Benchmark for Ba5Sm8Mn4O21 (I4/m)

### Volume
| source | value | notes |
|---|---|---|
| r2SCAN+U | 15.31 Å³/atom | calculated |
| experiment | 15.24 Å³/atom | diffraction |